compound; space group; system; observed; theory; remark; result
tetragonal SrTiO3; I4/mcm; -; volume = 11.84 Å³/atom (diffraction); rev-vdW-DF2; -; volume 12 Å³/atom
cubic AsTc₂W; Fm3̄m; (110) slab; -; r²SCAN+rVV10; -; surface energy 2.0 J/m2
WSe₂ doped to 10^19.85 cm⁻³ with niobium, grown at 900 °C in 10^−3.5 bar of hydrogen with the anion chemical potential a fraction 0.3 of the way from the anion-poor to the anion-rich limit, and subsequently annealed at 425 °C; -; -; -; VASP (PBEsol with hybrid band edges); an upper limit; log10 of the compensating charge per cm³ 12
AcN; Fm-3m; -; -; r2SCAN; -; "density 9.45 g/cm³; cohesive energy 5.45 eV/atom"